crystal & space group & measured & functional & remark & highest zone-center phonon [cm-1] \\
\hline
rhombohedral NaNbO$_{3}$ & R3m, No. 160 & - & r²SCAN & without LO-TO splitting & 638 \\
LiBF4 & I41/amd & - & r²SCAN & without LO-TO splitting & 1093 \\
monoclinic TiO(SO$_{4}$) & Cc, No. 9 & - & r²SCAN+rVV10 & without LO-TO splitting & 1204 \\
orthorhombic RbNaSiO$_{3}$ & Pna2$_{1}$, No. 33 & - & r²SCAN & without LO-TO splitting & 1065 \\
monoclinic LiCdInO$_{3}$ & C2/m, No. 12 & - & r²SCAN & without LO-TO splitting & 524 \\
tetragonal LuAgSe$_{2}$ & I4$_{1}$md, No. 109 & - & r²SCAN+rVV10 & without LO-TO splitting & 189 \\
monoclinic BiNbO$_{4}$ & C2/c, No. 15 & BiNbO4 (Pnna): highest zone-centre phonon 894 cm⁻¹ (powder, Raman scattering at room temperature) & HSE & without LO-TO splitting & 775 \\
cubic RbNaSiF$_{6}$ & F$\bar{4}$3m, No. 216 & - & r²SCAN & without LO-TO splitting & 730 \\